PBEsol gives Pb replacing Hf (3-fold site) in Hf3 N4 Sc2 (space group P-3m1) (1 in 12) a density of states within about 0.4 eV of the Fermi energy of 0.310 states/eV per atom.
r²SCAN predicts that Ir1 La2 Pd1 (space group Fm-3m) has an E_f of -0.76 eV per atom.
PBEsol predicts that Co replacing Cu (site 6 of 6) in Al1 Cu6 Ti3 (space group Amm2) (8.33% Co) has a length of lattice vector a of 4.280 angstrom, a b-axis length of 4.259 angstrom, a lattice parameter c of 14.28 angstrom, a ⟨d⟩ from the doped site to its 14 NNs of 2.761 angstrom and a volume change per atom of -0.968 %.
vdW-DF-cx gives the (100) surface of ZrIrAs (space group Imm2) (6.2 Å film) a work function of 4.11 eV.
PBEsol gives As1 P3 Pd2 Sr1 (space group Imm2) (remark: doubtful: the cell and its end members may not have kept one structure) an E_mix (ref. SrPd2P4 and SrPd2As4, both I4/mmm) of 17.51 meV per atom.
HSE06 predicts that the (10-10) surface plane of Ge2 La1 Mg1 Pd2 (space group P-3m1) (15.0 Å film) has a calculated E_gap of 0.00 eV.
MACE-MPA-0 (machine-learned potential) gives a neutral Sn-on-Si antisite defect (site 5 of 6) in Ge9 Si6 Sn1 (space group R3m) (48-atom cell, from the pure elements) an energy of formation of 0.28 eV.
HSE06 predicts that Ba2TiRuO6 (space group Fm-3m) has a density of states within about 0.4 eV of the Fermi energy of 0.180 states/eV per atom, a spin polarization ratio near the Fermi energy of -100 % and a largest single-site spin moment (m_max) of 1.300 μ_B.
LDA predicts that Al1 In1 N2 (space group P3m1) has a calculated E_gap of 1.11 eV. Experimentally, Al0.5In0.5N (alloy, wurtzite, P63mc) has an optical gap of 2.56 eV (film, sputtered on sapphire, degenerate n-type 10^20-10^21 cm-3, Burstein-Moss shifted).
r²SCAN predicts that Pd substituting for Co (site 4 of 4) in Co8Ge5Si3 (space group R3) (1 in 16) has a length of lattice vector a of 6.390 angstrom, a lattice parameter c of 15.81 angstrom, a ⟨d⟩ from the doped site to its 13 NNs of 2.643 angstrom and a volume change per atom of 1.842 %.
HSE06 predicts that Mg replacing Ag in Ag1 Pt3 (space group P-6m2) (1 in 9) has a substitution energy of -1.89 eV.
r²SCAN predicts that a neutral Ag-on-In antisite defect (site 1 of 2) in Ag12 In3 Sn1 (space group Fmmm) (32-atom cell, from the pure elements) has an energy of formation of 0.10 eV.
PBEsol predicts that Sc replacing Nb (6-fold site) in Nb3 Si2 (space group P4/mbm) (1 in 18) has a density of states within about 0.4 eV of the Fermi energy of 0.553 states/eV per atom.
r²SCAN+D3(BJ)-ATM predicts that As replacing S (site 6 of 7) in Mg1 S7 Se1 Zn7 (space group P3m1) (1 in 21) has a substitution energy of 2.90 eV.
SG4 predicts that Al1 Cu6 Ti1 (space group Pmm2) has a density of states within about 0.4 eV of the Fermi energy of 0.465 states/eV per atom.
PBEsol predicts that a (10-10)-oriented slab of Cs1 Mo2 O8 V1 (about 15 Å thick, with Cr for the outermost Mo) has an average nearest-neighbor distance of 1.827 angstrom, a vertical distance between the top and bottom atoms of 12.53 angstrom and a substituent–host NN distance in the slab of 1.593 angstrom.
r²SCAN+SOC predicts that As replacing Si in Pd1 Si1 Zr1 (space group Pnma) (1 in 8) has a calculated gap between the highest occupied and lowest unoccupied levels of 0.000 eV.
PET-OMAD-S (machine-learned potential) predicts that Hg3SeTe2 (space group Imm2) has an E_f of -0.15 eV per atom.
r²SCAN+SOC predicts that Al2 Au1 Ba1 Ge1 (space group I4mm) has a volume of 22.4 A^3/atom.
r²SCAN gives a neutral C interstitial defect in Al3 Co2 Si1 (space group Fd-3m) (24-atom cell) a density of states within about 0.4 eV of the Fermi energy of 0.439 states/eV per atom.
r²SCAN+SOC predicts that B1 La1 Pt2 (space group P3_212) has a density of states within about 0.4 eV of the Fermi energy of 0.293 states/eV per atom.
CHGNet 0.3.0 (machine-learned potential) predicts that Ba1 Ni2 O8 P2 (space group R-3) has a volume of 12.6 A^3/atom. As measured, it has a volume of 11.91 Å³/atom (diffraction).
MACE-MPA-0 (machine-learned potential) gives the (100) surface plane of Mo4 Ta1 Ti2 W2 (space group C2/m) (6.4 Å film) a surface formation energy of 2.96 J m⁻².
SCAN predicts that Nb2 O8 Ti1 V1 (space group Cmmm) has a density of states within about 0.4 eV of the Fermi energy of 0.322 states/eV per atom, a spin polarization ratio near the Fermi energy of 62.40 % and a largest single-site spin moment (m_max) of 2.083 μ_B.